InAl3P4 (Pmm2) by r²SCAN (remark: without LO-TO splitting) -> highest phonon wavenumber at q = 0 (without LO–TO splitting) 443 1/cm
Zr2S (P63/mmc, hexagonal), under uniaxial strain of +1.5% in the [0001] direction by r²SCAN (remark: without LO-TO splitting) -> highest phonon wavenumber at q = 0 (without LO–TO splitting) 309 1/cm
B2 NiMn (Pm-3m), -0.8% uniaxial strain along [110] by HSE (remark: without LO-TO splitting) -> highest phonon wavenumber at q = 0 (without LO–TO splitting) 261 1/cm
Cu2CdPbS2Se2 (Fmm2, orthorhombic), using the Cu2CdVS2Se2 cell parameters by r²SCAN (remark: without LO-TO splitting) -> highest phonon wavenumber at q = 0 (without LO–TO splitting) 333 1/cm
rhombohedral BaTiO3 by GGA-PBEsol (remark: without LO-TO splitting) -> highest phonon wavenumber at q = 0 (without LO–TO splitting) 512 1/cm; vs measured: highest zone-centre phonon 522 cm⁻¹ (single crystal, Raman scattering)
YSi2 (P6/mmm, hexagonal), [0001]–[1-100] shear strain: +3.6% by GGA-PBEsol (remark: without LO-TO splitting) -> highest phonon wavenumber at q = 0 (without LO–TO splitting) 418 1/cm
Nb4Co (Fmmm) by r²SCAN (remark: without LO-TO splitting) -> highest phonon wavenumber at q = 0 (without LO–TO splitting) 238 1/cm
L12 Pt3In (Pm-3m), +2.25% uniaxial strain along [111], other dimensions held by r²SCAN (remark: without LO-TO splitting) -> highest phonon wavenumber at q = 0 (without LO–TO splitting) 173 1/cm
InGa5AlP7 (R3m, rhombohedral), using the InGa5AlAs7 cell parameters by PET-MAD-S 1.6 (machine-learned potential) (remark: without LO-TO splitting) -> highest phonon wavenumber at q = 0 (without LO–TO splitting) 411 1/cm
CoNiCuSn2 (P3m1, trigonal), (11-20)-plane biaxial strain: +2% by GGA-PBEsol (remark: without LO-TO splitting) -> highest phonon wavenumber at q = 0 (without LO–TO splitting) 269 1/cm
scheelite-type BaMoO4 (I41/a, tetragonal), under uniaxial strain of +1.6% in the [100] direction by r²SCAN (remark: without LO-TO splitting) -> highest phonon wavenumber at q = 0 (without LO–TO splitting) 906 1/cm; vs measured: unstrained BaMoO4 (I41/a): highest zone-centre phonon 892 cm⁻¹ (spontaneous Raman)
Ti2RhN (R-3m, rhombohedral) by PET-OMat-S (machine-learned potential) (remark: without LO-TO splitting) -> highest phonon wavenumber at q = 0 (without LO–TO splitting) 584 1/cm